{"formula": "Bi1 Ni2 Sb1", "sg": "No. 187", "xc": "r2SCAN", "cell volume per atom [Å3/atom]": 18.2}
{"formula": "TaWB6", "sg": "R3m", "xc": "r2SCAN", "cell volume per atom [Å3/atom]": 9.4}
{"formula": "Br6 Na3 Sc1", "sg": "No. 163", "xc": "HSE06", "cell volume per atom [Å3/atom]": 30.8, "measured": "volume 29.78 Å³/atom (diffraction)"}
{"formula": "CsCl-type YIn", "xc": "PBE", "cell volume per atom [Å3/atom]": 26.7, "measured": "volume 27.65 Å³/atom (diffraction)"}
{"formula": "Br3 Ge1 Rb1", "sg": "No. 161", "xc": "r²SCAN+rVV10", "cell volume per atom [Å3/atom]": 33.5, "measured": "Br3 Ge1 Rb1 (Pna21): volume 34.80 Å³/atom (diffraction)"}
{"formula": "Ca4 P4 Si1", "sg": "No. 218", "xc": "r2SCAN", "cell volume per atom [Å3/atom]": 23.2}
{"formula": "P1 Re1 Zr1", "sg": "No. 189", "xc": "r2SCAN", "cell volume per atom [Å3/atom]": 15.5}
{"formula": "Br2 F4 Pb3", "sg": "No. 139", "xc": "r2SCAN", "cell volume per atom [Å3/atom]": 20.8}
{"formula": "Li3 Mg1 O6 Tc1", "sg": "No. 5", "xc": "r²SCAN+rVV10", "cell volume per atom [Å3/atom]": 9.2}
{"formula": "F6 La1 Y1", "sg": "No. 174", "xc": "r2SCAN", "cell volume per atom [Å3/atom]": 14.9}
{"formula": "Sb2 Si1 Ta4", "sg": "No. 140", "xc": "r2SCAN", "cell volume per atom [Å3/atom]": 18.9}
{"formula": "Cu1 Rh1 S4 Ta2", "sg": "No. 2", "case": "spin polarisation off", "xc": "r2SCAN", "cell volume per atom [Å3/atom]": 18.2}